First-principles data

Q: What does HSE06 hybrid DFT give for AuAl<sub>3</sub>P<sub>4</sub> (P3m1)?
A: The mean atomic volume is 21 Å3/atom.

Q: What does r2SCAN meta-GGA give for MgTe (P4<sub>2</sub>/mnm)?
A: The mean atomic volume is 35 Å3/atom.
When MgTe (P63mc) is measured, the volume is 32.42 Å³/atom (diffraction).

Task: estimate the PET-OMat-S (machine-learned potential) result for TiMo3 (Immm).
Answer: mean atomic volume 16 Å3/atom

Q: What does HSE06 hybrid DFT give for NbRh<sub>2</sub> (Fd-3m)?
A: The mean atomic volume is 15 Å3/atom.

Task: estimate the MS0 result for IrAlO<sub>4</sub> (Cmmm).
Answer: mean atomic volume 10 Å3/atom

Q: What does DFT (PBEsol) give for Ni<sub>2</sub>Cu<sub>2</sub>Al (I4/mmm) (biaxially strained by +2% in the (001) plane)?
A: The mean atomic volume is 11 Å3/atom.

Task: estimate the HSE06 hybrid DFT result for TiTa<sub>4</sub> (R-3m).
Answer: mean atomic volume 18 Å3/atom

Task: estimate the PET-OMat-S (machine-learned potential) result for In<sub>4</sub>GaAsSb<sub>4</sub> (R3m).
Answer: mean atomic volume 34 Å3/atom

Task: estimate the MACE-MPA-0 (machine-learned potential) result for Ta2NbAl9 (Fmmm).
Answer: mean atomic volume 15 Å3/atom

Task: estimate the r²SCAN+SOC result for LuSc<sub>5</sub>N<sub>6</sub> (P-3m1).
Answer: mean atomic volume 12 Å3/atom

Q: What does PET-MAD-S 1.6 (machine-learned potential) give for Zn<sub>2</sub>SnTe<sub>2</sub>Se<sub>2</sub> (P2) (pressurized to 6 GPa)?
A: The mean atomic volume is 26 Å3/atom.

Task: estimate the DFT (PBEsol) result for ZrAgIn<sub>2</sub> (P4/mmm).
Answer: mean atomic volume 20 Å3/atom

Q: What does r²SCAN+rVV10 give for TiTaNbAl<sub>5</sub> (P4/mmm)?
A: The mean atomic volume is 16 Å3/atom.

Task: estimate the DFT-LDA result for Ti<sub>3</sub>Pt (Pm-3n) (pressurized to 1.5 GPa).
Answer: mean atomic volume 15 Å3/atom
In experiments on Ti3Pt (Pm-3n) at ambient pressure, the volume is 15.91 Å³/atom (diffraction).

Q: What does DFT (PBEsol) give for KNaCu<sub>2</sub>Se<sub>2</sub> (P-3m1) (biaxially strained by -3% in the (0001) plane)?
A: The mean atomic volume is 21 Å3/atom.

Q: What does r2SCAN meta-GGA give for La<sub>3</sub>YC<sub>8</sub> (Immm)?
A: The mean atomic volume is 16 Å3/atom.

Task: estimate the r²SCAN+D3(BJ) result for Sb<sub>2</sub>Te<sub>3</sub> (P-3m1).
Answer: mean atomic volume 33 Å3/atom
Experiment gives Sb2Te3 (R-3m) a volume of 31.97 Å³/atom (302 K, diffraction).

Task: estimate the HSE06 hybrid DFT result for Mn3Fe2RuNi3Ga3 (Imm2) (remark: doubtful).
Answer: mean atomic volume 13 Å3/atom

Task: estimate the HISS result for Sc2CSb (P63/mmc).
Answer: mean atomic volume 18 Å3/atom

Q: What does WC give for AgAuSn<sub>2</sub> (P4/mmm)?
A: The mean atomic volume is 21 Å3/atom.

Task: estimate the EAM (force field) result for NiCu3 (Cmmm).
Answer: mean atomic volume 12 Å3/atom

Q: What does DFT (PBEsol) give for LiCd2InTe2Se2 (Fmm2)?
A: The mean atomic volume is 30 Å3/atom.

Q: What does r2SCAN meta-GGA give for MgRh<sub>5</sub> (R32) (pressurized to 6 GPa)?
A: The mean atomic volume is 14 Å3/atom.

Q: What does HSE06 hybrid DFT give for MgLi2SnS4 (I-42m)?
A: The mean atomic volume is 22 Å3/atom.